At the HSE06 hybrid DFT level, tetragonal zircon bismuth vanadate shows a calculated band gap of 3.74 eV.
According to r²SCAN+DMFT at 600 K with a fixed double counting, paramagnetic, with an assumed rate for phonons, cubic triiron aluminide (Fe$_3$Al) in Fm$\bar{3}$m has a resistivity at 600 K by DMFT of 197 μΩ cm and a Seebeck coefficient at 600 K by DMFT of -27.5 μV/K.
At the r2SCAN meta-GGA level, cubic Cu$_2$HfGa in Fm$\bar{3}$m shows a density of 10.77 g/cm³, an energy above competing phases of 72 meV/atom, a cohesive energy of 4.53 eV/atom and a states at Fermi level of 0.27 per eV per atom.
Measurements on Sc2Si2O7 (C2/m) find a thermal conductivity of 9.3 W/(m K) (polycrystal, 295 K, steady-state thermoreflectance). According to Boltzmann equation in PET-MAD, on a structure that the potential relaxed and DFT didn't, monoclinic scandium disilicate (Sc$_2$Si$_2$O$_7$) in C2/m (temperature: 300) has a share of the lattice thermal conductivity that is tunnelling between modes at 300 K by the Boltzmann equation in a learned potential of 4.04 %, a share of the heat-carrying phonons' scattering that is by four-phonon collisions at 300 K by the Boltzmann equation in a learned potential of 8.7 %, a free path beyond which half of the heat is carried at 300 K by the Boltzmann equation in a learned potential of 44.7 nm, a lattice thermal conductivity along a at 300 K by the Boltzmann equation in a learned potential of 10.46 W/(m K), a lattice thermal conductivity along b at 300 K by the Boltzmann equation in a learned potential of 9.43 W/(m K) and a lattice thermal conductivity along c at 300 K by the Boltzmann equation in a learned potential of 10.93 W/(m K).
At the r²SCAN+rVV10 level, monoclinic La$_2$ZnPtO$_6$ in P2$_1$/c shows a net magnetic moment of 0.00 μB per atom.
According to r²SCAN+rVV10, from the Fermi surface, cubic BiPtTe in P2$_1$3 has a mean plasma frequency of 3.91 eV.
When Sr2Sb2O7 (Imma) is measured, the band gap is 4.3 eV (orthorhombic, powder, UV-vis diffuse reflectance). At the HSE06 hybrid DFT level, weberite strontium pyroantimonate shows a calculated least direct gap of 3.67 eV and a calculated band gap with spin-orbit coupling of 3.34 eV.
According to r²SCAN+U, tetragonal CsTlMnCl$_4$ in P4/nmm has a formation energy of -1.72 eV per atom.
At the r²SCAN+rVV10 level, orthorhombic Ca$_5$Al$_2$As$_6$ in Pbam shows a net magnetic moment of 0.00 μB per atom.
According to DD-r²SCANH with spin-orbit coupling, tetragonal AgHg$_2$AlS$_4$ in I$\bar{4}$ has an excess of the least direct gap over the band gap by DD-r2SCANH of 0.00 eV.
At the HSE06+D3 level, CaBi2Te4 in R-3m shows a calculated least direct gap of 1.09 eV, a density of 7.13 g/cm³ and an energy above competing phases of 28 meV/atom.
As measured, ZrZn2 (Fd-3m) has a saturation magnetisation of 0.04 T. At the r2SCAN meta-GGA level, C15 ZrZn$_2$ in Fd$\bar{3}$m shows a largest atomic moment of 0.70 μB, a magnetisation of 0.26 T, a size of the spin polarisation at Fermi level of 12 % and a lead of parallel spins over the best other order of 51 meV per magnetic atom.